{"compound": "chromium arsenide", "space_group": "Pnma", "method": "r²SCAN+D3", "formation energy per atom [eV/atom]": -0.4}
{"compound": "crocoite (lead chromate)", "method": "r²SCANh", "compression modulus [GPa]": 47, "experiment": "bulk modulus 57 GPa (powder, 295 K, X-ray diffraction in a diamond cell)"}
{"compound": "rock-salt RbBr", "space_group": "Fm-3m", "system": "on the r2SCAN+rVV10 structure", "method": "LC-ωPBE", "calculated electronic band gap [eV]": 10.6, "experiment": "band gap 7.4 eV (rocksalt)"}
{"compound": "La3LuSe6", "space_group": "Pnnm", "method": "r²SCANh", "volume [Å³ per atom]": 27, "experiment": "volume 26.68 Å³/atom (193 K, diffraction)"}
{"compound": "Ba3Gd2P4S16", "space_group": "Pbcn", "method": "PBEsol", "formation energy per atom [eV/atom]": -1.2}
{"compound": "gadolinium monosilicide", "space_group": "Pnma", "method": "rev-vdW-DF2", "unit cell dimension a [angstrom]": 7.992, "b [angstrom]": 3.851, "lattice constant c [angstrom]": 5.740, "experiment": "a = 7.973, b = 3.858, c = 5.753 Å (diffraction, on the paper's own axes)"}
{"compound": "gallium trichloride", "space_group": "C2/m", "method": "PET-OMat (a learned potential that was trained on PBE), at its own relaxed structure and not DFT's", "volume [Å³ per atom]": 36, "experiment": "volume 29.31 Å³/atom (diffraction)"}
{"compound": "GdRh", "space_group": "Pm-3m", "method": "HSE06", "formation energy per atom [eV/atom]": -0.9, "experiment": "formation enthalpy -140 kJ/mol (give or take 0.022, by direct synthesis calorimetry)"}
{"compound": "B4Cr3", "space_group": "Immm", "method": "SCAN", "site-resolved spin magnetic moment of Cr [Bohr magnetons]": 1.54}
{"compound": "GdAl2", "space_group": "Fd-3m", "method": "r²SCAN0", "unit cell dimension a [angstrom]": 7.905, "experiment": "a = 7.9 Å (Cu2Mg type)"}
{"compound": "isoferroplatinum (FePt3)", "method": "PBE0", "site-resolved spin magnetic moment of Fe [Bohr magnetons]": 3.87, "site-resolved spin magnetic moment of Pt [Bohr magnetons]": 0.59, "experiment": "ordered moment 3.3 μB (Cu3Au type, for Fe, 0 K, saturation moment)"}
{"compound": "CoPt3", "space_group": "Pm-3m", "method": "AM05", "compression modulus [GPa]": 253}